First-principles data

Within LDA, FeGa (Pm-3m) (on the lattice of FeAl) is found to have a net magnetization of 0.32 μB/atom.

Within r²SCAN, HfMoSn2S8 (C2/m) is found to have a min. Sn–1NN distance of 2.577 angstrom and a maximum first-shell bond length around tin of 2.609 angstrom.

rhodium vanadate (RhVO4) (I41md) (on the lattice of RhTaO4) was studied in HSE06, where its computed energy gap equals 1.43 eV.

Within PBEsol, Au2Pd3V (Cmmm) (remark: not the ground state) is found to have a lowest zone-center optical phonon frequency (negative if imaginary) of 92.46 cm^-1.

silicon phosphide (SiP) (P-3m1) (+1% biaxial strain in the (0001) plane) was studied in r2SCAN+rVV10, where its computed smallest valence-to-conduction band gap at the same k-point equals 2.022 eV. When unstrained SiP (Cmc21) is measured, the band gap is 1.71 eV.

Within PBEsol, Al2BOs2Y (P4/mmm) (remark: without LO-TO splitting) is found to have a maximum zone-center phonon frequency (no LO-TO splitting) of 660 cm^-1.

HfY3Zn4 (P4/mmm) was studied in PBEsol (remark: without LO-TO splitting), where its maximum zone-center phonon frequency (no LO-TO splitting) equals 159 cm^-1.

Within LDA, AlAsCdSe (R3m) is found to have a formation energy of -0.51 eV per atom.

Cd2SSe (P-4m2) (1 + 1 superlattice) was studied in PBEsol+D3, where its V/N equals 26.1 Å3/atom.

Within r²SCAN, Sb2ScTi2Zr (I4mm) is found to have a V/N of 20.7 Å3/atom.

Within r2SCAN+SOC, Cs2GeP2 (Ibam) (-3.6% biaxial strain in the (100) plane) is found to have a V/N of 33.2 Å3/atom.

Zr4TaAl (Amm2) was studied in HSE06, where its transverse elastic wave velocity in the polycrystal equals 2.030 km/s and its elastic-constant Debye temperature T_D equals 247.3 K.

Within LDA, IMgS2Sb (C2/m) is found to have a m_h* (harmonic average over directions) of 0.548 mₑ.

Within MACE-MPA-0 (machine-learned potential), ZnB2SiO6 (R-3) (remark: without LO-TO splitting) is found to have a maximum zone-center phonon frequency (no LO-TO splitting) of 1207 cm^-1.

C6HfSi2Ti3 (P3m1) (-1.5% biaxial strain in the (0001) plane) was studied in r²SCAN (remark: without LO-TO splitting), where its maximum zone-center phonon frequency (no LO-TO splitting) equals 819 cm^-1.

Ga2Mg3O6 (R3m) (-0.8% biaxial strain in the (0001) plane) was studied in PBEsol, where its lowest zone-center optical phonon frequency (negative if imaginary) equals 61.06 cm^-1, its orientationally averaged electronic relative permittivity ε_r,∞ equals 3.626, its orientationally averaged refractive index in the long-wavelength limit equals 1.904 and its birefringence (n_e − n_o) equals -0.054.

Within r²SCAN, monteponite (cadmium oxide) is found to have a V/N of 13.0 Å3/atom. Experimentally, it has a volume of 12.94 Å³/atom (diffraction).

InIrLi2 (F-43m) was studied in rSCAN, where its computed energy gap equals 0.00 eV.

Within r²SCAN, RbPtH2 (Cmcm) (remark: without LO-TO splitting) is found to have a maximum zone-center phonon frequency (no LO-TO splitting) of 1717 cm^-1.

Within PBEsol, Nb3Ir (Pm-3n) (+1% biaxial strain in the (001) plane) (remark: without LO-TO splitting) is found to have a maximum zone-center phonon frequency (no LO-TO splitting) of 294 cm^-1.

Within SOGGA, Cd2Sn2PAs3 (C2) is found to have a formation energy of -0.05 eV per atom.

GaAlBP3 (P3m1) (-0.75% biaxial strain in the (0001) plane) was studied in r²SCAN, where its V/N equals 17.2 Å3/atom.

Cs2NaHgF6 (Fm-3m) (at 4 GPa) was studied in optPBE-vdW (remark: doubtful: the average over energy may be far from the value at the Fermi level itself, and can even change the other way), where its DOS near E_F (about ±0.2 eV) equals 0.845 states/eV per atom.

Within r²SCAN, MoPtRuTa (Ama2) is found to have a DOS near E_F (about ±0.2 eV) of 0.870 states/eV per atom.

HgMg3Te4 (P-43m) was studied in AM05 (remark: without LO-TO splitting), where its maximum zone-center phonon frequency (no LO-TO splitting) equals 278 cm^-1.

Ir3Ru (Cmmm) was studied in r²SCAN, where its electron-phonon resistivity at 300 K equals 5.9 uOhm cm.

Within MACE-MPA-0+D3(BJ) (machine-learned potential), Ga2InSeTe2 (Cm) is found to have a V/N of 29.8 Å3/atom.

Within PBEsol, CCaCsFO3 (P-6m2) is found to have an electron band mass of 0.51 mₑ.

B2PSb (I-42d) was studied in PBEsol, where its computed smallest valence-to-conduction band gap at the same k-point equals 0.904 eV.

Within PET-MAD-S 1.6 (machine-learned potential), HfZrAs2S2 (Imm2) is found to have a V/N of 19.3 Å3/atom.

Within MACE-MPA-0+D3(BJ) (machine-learned potential), lithium indium oxide (LiInO2) (R-3m) is found to have a bulk modulus B of 104 GPa.

Within HSE06, Co3HfIn3Zn3Zr2 (Imm2) is found to have a V/N of 16.0 Å3/atom.